Simulation summary

With r2SCAN+rVV10, we obtain for monoclinic Cu1 O5 Ru1 in C2/c (remark: the magnetic order is undecided) a largest atom-resolved magnetic moment of 0.30 μB, a magnetisation μ_0M of 0.05 T, an absolute spin polarisation at the Fermi level of 40 % and a magnetic energy difference ΔE = E_other − E_FM (lowest-energy other order) of 1 meV per magnetic atom.
Calculations on orthorhombic Fe1 Ga1 Ir1 in Pnma with r2SCAN+rVV10 yield a largest atom-resolved magnetic moment of 3.10 μB, a magnetisation μ_0M of 0.96 T, an absolute spin polarisation at the Fermi level of 29 % and a magnetic energy difference ΔE = E_other − E_FM (lowest-energy other order) of 52 meV per magnetic atom.
With DFT (HSE06), we obtain for monoclinic Ca3 Nb1 O6 in P2_1 (start: HSE06) a bandgap of the HSE06 calculation used as input to G0W0 of 2.20 eV.
With r2SCAN meta-GGA, we obtain for triclinic O7 V2 Zn2 in P-1 a V/N of 12.0 Å^3/atom. Measurements on O7 V2 Zn2 (C2/m) find a volume of 12.71 Å³/atom (diffraction).
With r2SCAN meta-GGA, we obtain for cubic Co1 Mo3 in Pm-3n a largest atom-resolved magnetic moment of 1.71 μB, a magnetisation μ_0M of 0.44 T, an absolute spin polarisation at the Fermi level of 26 % and a magnetic energy difference ΔE = E_other − E_FM (lowest-energy other order) of 49 meV per magnetic atom.
Calculations on SO in P-1 with r2SCAN+rVV10 yield a V/N of 19.6 Å^3/atom.
Calculations on tetragonal Fe2 Ir1 Ni2 in P-4m2 with r2SCAN meta-GGA yield a V/N of 11.9 Å^3/atom.
Calculations on monoclinic Al2 Mo1 O6 in P2_1/c with r2SCAN meta-GGA yield a V/N of 10.5 Å^3/atom.
With r2SCAN meta-GGA, we obtain for trigonal B1 In9 in P-31m a heat of formation of 0.21 eV atom⁻¹.
With r2SCAN+rVV10, we obtain for Pb2TiO6 in Pbcn a crystallographic density D_x of 8.39 g cm⁻³, a formation energy ΔE_cp relative to the most competing phases of 2 meV/atom and a cohesive energy per atom of 4.95 eV atom⁻¹.
Calculations on BaCu2S2 in Pnma with r2SCAN+rVV10 yield a bulk modulus of 78 GPa.
Calculations on orthorhombic Al1 Cu1 In1 Te4 in C222_1 with r2SCAN+rVV10 yield a V/N of 31.5 Å^3/atom.
With r2SCAN meta-GGA, we obtain for monoclinic O1 V1 in C2/m a largest atom-resolved magnetic moment of 1.46 μB, a magnetisation μ_0M of 0.00 T and an absolute spin polarisation at the Fermi level of 0.00 %.
With r2SCAN meta-GGA, we obtain for cubic Co8 Ge3 Mn4 P1 in Pm-3m a bulk modulus of 218 GPa.
Calculations on orthorhombic N4 Ta3 in Amm2 with r2SCAN meta-GGA yield a formation energy ΔE_cp relative to the most competing phases of 44 meV/atom and a D(E_F) of 0.18 per eV per atom.
With r2SCAN+DMFT at 600 K with a fixed double counting, paramagnetic, we obtain for hexagonal As1 Pd1 V1 in P-62m (double counting: fixed, bands: r2scan, kelvin: 600) a theoretical paramagnetic-phase band gap from dynamical mean-field theory of 0.0 eV, a maximum persistent local moment μ_loc (one Cartesian component, paramagnetic DMFT) of 1.35 μB and a largest equal-time local moment ⟨m_z²⟩^(1/2) from dynamical mean-field theory (DMFT) of 2.30 μB.
Calculations on rhombohedral F6 Mg1 Si1 in R-3 with r2SCAN meta-GGA yield a modulus of rigidity of 45 GPa and a Young's modulus of elasticity of 93 GPa.
With HSE06+D3, we obtain for monoclinic Bi1 S5 Sb2 in C2/m a theoretical E_g^dir of 1.46 eV and a crystallographic density D_x of 5.47 g cm⁻³.
With r2SCAN meta-GGA, we obtain for monoclinic Ba1 Cu3 O5 Sb1 in C2/m a net spin moment of 0.00 μ_B/atom.
Calculations on orthorhombic B1 Fe1 Ni1 in Fmmm with r2SCAN meta-GGA yield a crystallographic density D_x of 7.83 g cm⁻³, a formation energy ΔE_cp relative to the most competing phases of 55 meV/atom, a cohesive energy per atom of 5.38 eV atom⁻¹ and a D(E_F) of 0.56 per eV per atom.
Calculations on cubic Pb1 Se4 Sn3 in Pm-3m with r2SCAN+rVV10 yield a net spin moment of 0.00 μ_B/atom.
With r2SCAN meta-GGA, we obtain for monoclinic Ir2 O6 Si1 in P2_1 (remark: the magnetic order is undecided) a largest atom-resolved magnetic moment of 0.34 μB, a magnetisation μ_0M of 0.06 T, an absolute spin polarisation at the Fermi level of 7 % and a magnetic energy difference ΔE = E_other − E_FM (lowest-energy other order) of 3 meV per magnetic atom.
With r2SCAN meta-GGA, we obtain for the (102) tetragonal B2 Co1 Fe4 Si1 surface in I4/mcm an E_surf of 2.20 J/m².
With r2SCAN+rVV10, we obtain for monoclinic Au1 F7 Ru1 in C2/c a crystallographic density D_x of 5.17 g cm⁻³, a formation energy ΔE_cp relative to the most competing phases of 34 meV/atom and a cohesive energy per atom of 3.47 eV atom⁻¹.